Within PBE, ordered Mg0.5Zn0.5O in R-3m (-1% uniaxial strain parallel to [1-100]) is found to have an atomic volume of 10 Å³/atom.
Within LDA, spinel Co3O4 is found to have a maximum atom-resolved spin moment of 2.114 μ_B. In experiments on Co3O4 (Fd-3m), the ordered moment is 3.26 μB (spinel, for Co, 4.2 K, Co2+ on tetrahedral A sites).
Bi4SbO4I in C2/m was studied in PBE, where its DOS within ~0.2 eV of E_F equals 0.080 states/eV per atom.
Within SevenNet-l3i5 (machine-learned potential), hexagonal WSi2 (+1.6% isotropic strain within the (0001) plane) is found to have an atomic volume of 14 Å³/atom. Experimentally, unstrained WSi2 (I4/mmm) has a volume of 13.48 Å³/atom (diffraction).